DFT results

Formula & Space group & System & experimental value & Functional & V/N [Å³/atom] \\
\hline
orthorhombic HfGe & Cmcm & - & - & PBEsol & 18 \\
rhombohedral V$_{2}$SrBa$_{2}$O$_{8}$ & R$\bar{3}$m & - & - & r2SCAN & 15 \\
tetragonal BiAg$_{3}$S$_{4}$ & I$\bar{4}$2m & - & - & HSE06 & 25 \\
orthorhombic Mn$_{2}$V$_{3}$TaTi$_{4}$ & Amm2 & uniaxial strain ε = +3% along [100] & - & r2SCAN & 15 \\
SrGeF6 & Fm-3m & -2.4% biaxial strain in the (111) plane & - & r2SCAN+SOC & 18 \\
rhombohedral Sn$_{2}$Mg & R$\bar{3}$m & - & - & PBEsol & 27 \\
orthorhombic SrAl$_{2}$O$_{4}$ (strontium monoaluminate) & Pnma & - & SrAl2O4 (P21): volume = 13.71 Å³/atom (diffraction) & PBEsol & 10 \\
Cs2CdZrO4 & I-4 & - & - & r2SCAN+D3(BJ) & 21 \\
tetragonal Al$_{2}$InLi$_{3}$Se$_{6}$ & I$\bar{4}$ & - & - & HSE06 & 24 \\
Zr5CN4 & P-6m2 & - & - & r2SCAN & 13 \\
hexagonal LiYO$_{2}$ & P6$_{3}$/mmc & - & LiYO2 (P21/c): volume = 12.87 Å³/atom (diffraction) & MS-PBEl & 15 \\
monoclinic La$_{5}$Si$_{2}$O$_{12}$ & C2/m & - & - & HSEsol & 14 \\
orthorhombic Mo$_{2}$WNbSi$_{8}$ & Pmmm & - & - & HSEsol & 13 \\
rhombohedral GaZnAsS & R3m & ε$_{biax}$ = +0.75% in the (0001) plane & - & r2SCAN & 22 \\
hexagonal SnCuHf & P6$_{3}$mc & uniaxial strain ε = +1% along [1$\bar{1}$00] & - & MACE-MPA-0 (machine-learned potential) & 19 \\
tetragonal NiLa$_{2}$P$_{2}$ & I4/mmm & ε$_{biax}$ = +3% in the (100) plane & - & HSE06 & 26 \\
D022 zirconium trialuminide & I4/mmm & - & - & HSE06 & 17 \\
beta-wolfram & - & ε$_{biax}$ = -2.4% in the (110) plane & unstrained W (Pm-3n): volume = 16.42 Å³/atom (diffraction) & LDA & 15 \\
monoclinic CrVTa$_{10}$ & C2/m & - & - & PBEsol & 17 \\
InGaTeS5 & P1 & - & - & r2SCAN & 28 \\
NiAlGe & F-43m & +1.6% uniaxial strain along [110] & - & HSE06 & 15 \\
Co4HfZrGe4 & Cmmm & - & - & HSE06 & 14 \\
monoclinic YLaK$_{2}$O$_{4}$ & P2/m & - & - & PBEsol & 17 \\
orthorhombic HfScLuC$_{2}$ & Imm2 & - & - & r2SCAN+SOC & 16 \\